Ba₇Au₄Zn (space group Cm) by r²SCAN -> V/N 41.4 Å³/atom
DyRh₂Ge₂ (space group I4/mmm) by r²SCAN -> V/N 17.3 Å³/atom
NaGe₆As₆ (space group C2/m) by r²SCAN -> V/N 24.1 Å³/atom
Ag₇Se₃F (space group Cm) by r²SCAN -> V/N 19.5 Å³/atom
CuNbO3 (space group Pnma) by r²SCAN -> V/N 11.2 Å³/atom; vs measured: CuNbO3 (C2/m): volume 13.54 Å³/atom (diffraction)
tellurium (space group R3̄m) by r²SCAN+rVV10 -> V/N 31.9 Å³/atom; vs measured: Te (P3121): volume 33.94 Å³/atom (diffraction)
HfZr₂IrCu₂Al₃ (space group Amm2) by r²SCAN -> V/N 16.7 Å³/atom
Ca₂FeSbO₆ (space group P2₁/m) by r²SCAN+U -> V/N 11.7 Å³/atom
Ba₂Cu₂CmNbO₈ (space group P4/mmm) by r²SCAN+U -> V/N 13.4 Å³/atom
Na6NiBr6Cl2 (space group Fm-3m) by r²SCAN+U+rVV10 -> V/N 25.2 Å³/atom
YCo₃ (space group Cmcm) by r²SCAN -> V/N 14.7 Å³/atom; vs measured: YCo3 (R-3m): volume 14.77 Å³/atom (diffraction)
Cu2AuF8 (space group P-1) by r²SCAN+rVV10 -> V/N 12.8 Å³/atom
RbKAgAs (space group P2₁/m) by r²SCAN+rVV10 -> V/N 30.5 Å³/atom
Pd₂VO₆ (space group P4₂/mnm) by r²SCAN -> V/N 10.3 Å³/atom
Li2V(CO3)(PO4) (space group P21) by r²SCAN+U -> V/N 10.9 Å³/atom
Ti (space group P63/mmc) by r²SCAN -> V/N 17.4 Å³/atom; vs measured: Ti (Im-3m): volume 17.68 Å³/atom (298 K, diffraction)
NaTlAgCl₃ (space group P2₁/m) by r²SCAN+rVV10 -> V/N 25.6 Å³/atom
Sr2Pd3CuGa4 (space group P-4m2) by r²SCAN -> V/N 19.7 Å³/atom
ScPd₆Zn (space group P4/mmm) by r²SCAN -> V/N 15.1 Å³/atom
Zr5TiAl3 (space group P63/mcm) by r²SCAN -> V/N 20.1 Å³/atom
PbInCrF₆ (space group P3̄1c) by r²SCAN+U -> V/N 16.4 Å³/atom
YGe₂NbO₈ (space group I4̄m2) by r²SCAN -> V/N 11.9 Å³/atom
Sr₃MgIn₃ (space group C2/m) by r²SCAN -> V/N 34.1 Å³/atom
BaLa₂Ir (space group R3̄m) by r²SCAN -> V/N 41.4 Å³/atom
Sr₂Cu₂Ag (space group Immm) by r²SCAN -> V/N 24.1 Å³/atom
CaMg₂Sn₃ (space group Cmmm) by r²SCAN -> V/N 24.7 Å³/atom
paralammerite (copper(II) arsenate) by r²SCAN+U -> V/N 11.9 Å³/atom; vs measured: volume 11.89 Å³/atom (diffraction)
BaMgIn₂Ga (space group I4̄m2) by r²SCAN -> V/N 27.8 Å³/atom
Ru₂Rh₆Pt (space group C2/m) by r²SCAN -> V/N 13.8 Å³/atom
Fr₂NpBr₆ (space group Fm3̄m) by r²SCAN+rVV10 -> V/N 37.7 Å³/atom
SrThN₂ (space group R3̄m) by r²SCAN -> V/N 18.3 Å³/atom
NaLi2AsS4 (space group Pmn21) by r²SCAN -> V/N 21.8 Å³/atom